{"compound": "MoBr3 (molybdenum(III) bromide)", "space_group": "Pmmn, No. 59", "method": "rVV10", "maximum site-projected spin moment [Bohr magnetons]": 1.768}
{"compound": "HfVO4 (010) surface", "space_group": "P21/c, No. 14", "system": "7.7 Å thick film", "method": "r2SCAN", "maximum site-projected spin moment [Bohr magnetons]": 1.534}
{"compound": "Cs2LiFeCl6", "space_group": "Fm-3m", "system": "(110) surface, 10.6 Å film", "method": "r2SCAN", "remark": "not the ground state", "maximum site-projected spin moment [Bohr magnetons]": 4.058}
{"compound": "LaFAt2", "space_group": "R3m", "system": "Te substituting for At (site 1 of 2), 1 in 14", "method": "DD-r2SCANH", "remark": "doubtful: differences from other cells or methods may come from unequal k-meshes, smearings or other settings", "maximum site-projected spin moment [Bohr magnetons]": 0.517}
{"compound": "IrCo2Pt (100) surface", "space_group": "P4/nmm, No. 129", "system": "5.6 Å thick film", "method": "HSE06", "remark": "doubtful: the result may owe much to the strain of another method's geometry", "maximum site-projected spin moment [Bohr magnetons]": 2.491}
{"compound": "CoFCl", "space_group": "P21/m, No. 11", "method": "r2SCAN", "maximum site-projected spin moment [Bohr magnetons]": 2.632}
{"compound": "Cd6Hg4Zn2SbSe11", "space_group": "Cm, No. 8", "method": "optPBE-vdW", "remark": "doubtful: the moment doesn't fit the electron count, so bands are partly filled on this k-mesh", "maximum site-projected spin moment [Bohr magnetons]": 0.121}
{"compound": "RbMn3Cr2S8", "space_group": "C2/m, No. 12", "method": "HSE06", "remark": "doubtful: the run may have ended in a false, metastable or unconverged electronic or spin state", "maximum site-projected spin moment [Bohr magnetons]": 3.812}
{"compound": "GdCuS2 (110) surface", "space_group": "P21/c, No. 14", "system": "9.3 Å thick film", "method": "HSE06", "maximum site-projected spin moment [Bohr magnetons]": 7.018}
{"compound": "Rb2ReFCl5", "space_group": "I4mm, No. 107", "method": "GAM", "maximum site-projected spin moment [Bohr magnetons]": 2.339}
{"compound": "layered lithium chromite", "method": "PBEsol", "remark": "not the ground state", "maximum site-projected spin moment [Bohr magnetons]": 2.394, "lab value": "ordered moment 2.68 μB (for Cr, give or take 0.13)"}
{"compound": "CoPdNi2", "space_group": "P3m1, No. 156", "method": "HSE06", "remark": "doubtful: the cells may be in different spin or electronic states, so their differences needn't come from the stated change", "maximum site-projected spin moment [Bohr magnetons]": 1.933}
{"compound": "AlOCl (aluminum chloride oxide)", "system": "neutral Al monovacancy (V_Al) in a sheet, 24-atom supercell", "method": "r2SCAN", "maximum site-projected spin moment [Bohr magnetons]": 0.913}
{"compound": "Ba2CuSi2O7", "space_group": "P-421m, No. 113", "method": "PBEsol+U+D3(BJ)", "maximum site-projected spin moment [Bohr magnetons]": 0.721}
{"compound": "BaAu2VSe4 (001) surface", "space_group": "I222, No. 23", "system": "8.3 Å thick film", "method": "HSE06", "maximum site-projected spin moment [Bohr magnetons]": 1.247}
{"compound": "Na2MnSnBr6", "space_group": "R3, No. 146", "method": "PBEsol+SOC", "maximum site-projected spin moment [Bohr magnetons]": 4.390, "maximum absolute local orbital moment [Bohr magnetons]": 0.013}